First-principles data

Ti$_{2}$Sn$_{3}$S$_{5}$Se$_{5}$ in No. 156 by PBE+D3(BJ) → lattice parameter along the a axis 3.644 Å, lattice parameter c 29.21 Å
alpha-NiS, substitutional Cu on the Ni site, 5.56% Cu by PBEsol → lattice parameter along the a axis 3.417 Å, lattice parameter c 5.079 Å, mean dopant-site bond length (CN = 8) 2.424 Å, ΔV$_{atom}$/V$_{atom}$ 0.690 %
Na$_{2}$CoSnO$_{4}$ in No. 12, substitutional Al on the Co site, 1 in 4 by PBE → lattice parameter along the a axis 11.03 Å, b-axis lattice constant 3.142 Å, lattice parameter c 5.485 Å, mean dopant-site bond length (CN = 6) 2.000 Å, ΔV$_{atom}$/V$_{atom}$ -0.773 %
BaZn$_{2}$P$_{2}$ in No. 139 by PBEsol → lattice parameter along the a axis 3.976 Å, lattice parameter c 13.04 Å; vs observed: a = 4.019, c = 13.228 Å (diffraction)
Cd$_{3}$Se$_{2}$Te in No. 36 by r2SCAN → lattice parameter along the a axis 13.31 Å, b-axis lattice constant 7.675 Å, lattice parameter c 7.248 Å
ordered Hf$_{0.5}$Zr$_{0.5}$S$_{2}$ in No. 12 by PBE+D3(BJ) → lattice parameter along the a axis 13.07 Å, b-axis lattice constant 3.617 Å, lattice parameter c 12.52 Å, D$_{calc}$ 5.087 g/cc, mean distance to the closest neighbouring atom 2.541 Å, cell angle beta (conventional cell) 118.6 degrees
Pt3Hg in Pm-3m by r2SCAN → lattice parameter along the a axis 4.038 Å
CoCu$_{3}$ in No. 63, substitutional Au on the Cu site (next to 2 Co and 10 Cu), 8.33% Au by PBEsol → lattice parameter along the a axis 7.319 Å, b-axis lattice constant 7.134 Å, lattice parameter c 3.536 Å, mean dopant-site bond length (CN = 12) 2.593 Å, ΔV$_{atom}$/V$_{atom}$ 3.736 %
La2FeAlO6 in R-3 by PBEsol → lattice parameter along the a axis 5.472 Å, lattice parameter c 13.19 Å
TaMoS$_{2}$Se$_{2}$ in No. 156 by PBE+D3(BJ) → lattice parameter along the a axis 3.290 Å, lattice parameter c 12.32 Å
tetragonal PbTiO$_{3}$, substitutional Sc on the Ti site, 25% Sc by r2SCAN → lattice parameter along the a axis 3.881 Å, lattice parameter c 4.442 Å, mean dopant-site bond length (CN = 5) 2.058 Å, ΔV$_{atom}$/V$_{atom}$ 2.519 %
tetragonal SnP by PBEsol → lattice parameter along the a axis 3.819 Å, lattice parameter c 5.914 Å, D$_{calc}$ 5.764 g/cc, mean distance to the closest neighbouring atom 2.612 Å, smallest interatomic separation 2.612 Å; vs observed: a = 3.831, c = 5.963 Å (GeP type, tetragonal, high-pressure phase quenched to ambient, powder X-ray diffraction), density = 5.68 g/cm³ (GeP type, tetragonal, high-pressure phase quenched to ambient, powder X-ray diffraction)
beta-tin Si in No. 141, substitutional In, 2.08% In by PBEsol → lattice parameter along the a axis 4.797 Å, lattice parameter c 2.658 Å, mean dopant-site bond length (CN = 6) 2.762 Å, ΔV$_{atom}$/V$_{atom}$ 1.693 %
CsCuO in No. 63 by PBEsol → lattice parameter along the a axis 5.908 Å, b-axis lattice constant 10.39 Å, lattice parameter c 4.968 Å, D$_{calc}$ 4.629 g/cc, mean distance to the closest neighbouring atom 2.225 Å, smallest interatomic separation 1.829 Å; vs observed: a = 5.899, b = 10.238, c = 5.086 Å (diffraction, on the paper's own axes)
NbWSe$_{4}$ in No. 187, substitutional Sc on the W site, 1 in 4 by PBE+D3(BJ) → lattice parameter along the a axis 3.405 Å, lattice parameter c 12.53 Å, mean dopant-site bond length (CN = 6) 2.634 Å, ΔV$_{atom}$/V$_{atom}$ 2.234 %
ordered ZrAs$_{1.5}$P$_{0.5}$ in No. 6 by PBE → lattice parameter along the a axis 6.769 Å, b-axis lattice constant 3.669 Å, lattice parameter c 9.045 Å, cell angle beta (conventional cell) 90.26 degrees